{"formula": "SrRuGa", "sg": "P4/nmm, no. 129", "xc": "HISS", "computed energy band gap [eV]": 0.00}
{"formula": "MgZnGe2As4", "sg": "I-4, no. 82", "xc": "evGW0@r²SCAN", "computed energy band gap [eV]": 1.36}
{"formula": "Pb4ZnS4Se", "sg": "R3m, no. 160", "xc": "hybrid DFT (HSE06)", "computed energy band gap [eV]": 1.00}
{"formula": "MnCo2Ge", "sg": "Fm-3m, no. 225", "case": "-0.8% uniaxial strain along [111]", "xc": "hybrid DFT (HSE06)", "computed energy band gap [eV]": 0.00, "measured": "unstrained MnCo2Ge (L21 Heusler, Fm-3m): band gap 0 eV (metallic, no gap)"}
{"formula": "Mo8NbW", "sg": "P-1, no. 2", "xc": "DFT (r2SCAN)", "computed energy band gap [eV]": 0.00}
{"formula": "AgAlGeO4", "sg": "I-4, no. 82", "xc": "AM05", "computed energy band gap [eV]": 1.70}
{"formula": "MgIn2SnAs4", "sg": "I-42m", "case": "+1.5% biaxial strain in the (001) plane", "xc": "GW (G₀W₀@HSE06)", "computed energy band gap [eV]": 0.88}
{"formula": "LaAuSO2", "sg": "P21, no. 4", "case": "-3.6% biaxial strain in the (001) plane", "xc": "evGW0@r²SCAN", "computed energy band gap [eV]": 3.01}
{"formula": "PbSnSSe", "sg": "R3m, no. 160", "xc": "CAM-B3LYP", "remark": "doubtful: it relaxed to a cell whose proportions differ from the given one's by over 8%", "computed energy band gap [eV]": 3.14}
{"formula": "alpha-CF4", "sg": "C2/c", "case": "at 1 GPa", "xc": "HSE06+D3", "computed energy band gap [eV]": 12.09}
{"formula": "Nb5VN3", "sg": "Cm", "xc": "DFT-LDA", "computed energy band gap [eV]": 0.00}
{"formula": "V9Ti2Re", "sg": "Cmmm, no. 65", "case": "+2% biaxial strain in the (010) plane", "xc": "hybrid DFT (HSE06)", "computed energy band gap [eV]": 0.00}
{"formula": "Sn4Se3S", "sg": "Cm, no. 8", "xc": "r²SCAN+rVV10", "computed energy band gap [eV]": 0.41, "measured": "Sn4Se3S (alloy, Pnma): band gap 0.94 eV (300 K)"}
{"formula": "Cu3In", "sg": "Pm-3m", "xc": "r²SCAN+SOC", "computed energy band gap [eV]": 0.00}
{"formula": "MgZnO2", "sg": "P4/nmm, no. 129", "case": "at 4.5 GPa", "xc": "hybrid DFT (HSE06)", "computed energy band gap [eV]": 3.87, "measured": "Mg0.5Zn0.5O (alloy): band gap 4.5 eV (film)"}
{"formula": "NaLiZnGeSe4", "sg": "Pc, no. 7", "xc": "DFT-LDA", "computed energy band gap [eV]": 1.63}
{"formula": "Li2MgSnSe4", "sg": "I-4, no. 82", "xc": "HLE17", "computed energy band gap [eV]": 2.26, "measured": "Li2MgSnSe4 (orthorhombic): band gap 2.62 eV"}
{"formula": "CuAl2-type Ta2Ni", "case": "+1.5% biaxial strain in the (001) plane", "xc": "hybrid DFT (HSE06)", "computed energy band gap [eV]": 0.00, "measured": "unstrained Ta2Ni (C16, I4/mcm): band gap 0 eV (a metal, no gap)"}
{"formula": "AuSn2", "sg": "Pnnm, no. 58", "case": "+3% biaxial strain in the (010) plane", "xc": "DFT (r2SCAN)", "computed energy band gap [eV]": 0.00, "measured": "unstrained AuSn2 (Pbca): band gap 0 eV (a metal, no gap)"}
{"formula": "MgSc2SnO6", "sg": "R3, no. 146", "case": "at 4 GPa", "xc": "SCAN", "computed energy band gap [eV]": 4.69}
{"formula": "delafossite silver aluminium oxide", "sg": "R-3m, no. 166", "xc": "HSE12", "computed energy band gap [eV]": 3.32, "measured": "optical gap 3.6 eV (powder, diffuse reflectance)"}
{"formula": "In2BiSbS2", "sg": "Cm, no. 8", "xc": "r²SCAN+D3(BJ)", "computed energy band gap [eV]": 1.08}
{"formula": "InGaAl2N4", "sg": "I-4, no. 82", "case": "+3% biaxial strain in the (001) plane", "xc": "hybrid DFT (HSE06)", "computed energy band gap [eV]": 3.06}
{"formula": "K2SnSe3", "sg": "P-1", "xc": "RS-DDH", "computed energy band gap [eV]": 3.26}
{"formula": "antiperovskite Co3InN", "xc": "AM05", "computed energy band gap [eV]": 0.00}
{"formula": "Ga2B2As3Sb", "sg": "Cm, no. 8", "xc": "hybrid DFT (HSE06)", "computed energy band gap [eV]": 0.38}
{"formula": "ZrTa2W3", "sg": "P4/mmm, no. 123", "case": "on the lattice of ZrTa2Nb3", "xc": "hybrid DFT (HSE06)", "computed energy band gap [eV]": 0.00}
{"formula": "Ba2SrCaAu", "sg": "P4/mmm, no. 123", "xc": "HISS+SOC", "computed energy band gap [eV]": 0.00}
{"formula": "Rb2CdZn2O4", "sg": "C2/m, no. 12", "xc": "DD-RSH-CAM", "computed energy band gap [eV]": 4.00}
{"formula": "Sc6Bi4SeS", "sg": "C2/m, no. 12", "xc": "hybrid DFT (HSE06)", "computed energy band gap [eV]": 0.00}
{"formula": "scandium monogermanide", "sg": "Cmcm, no. 63", "case": "+3% shear strain between [001] and [100]", "xc": "r²SCAN+SOC", "computed energy band gap [eV]": 0.00}
{"formula": "CdSnGeZnO4", "sg": "Pm, no. 6", "xc": "hybrid DFT (HSE06)", "computed energy band gap [eV]": 1.68}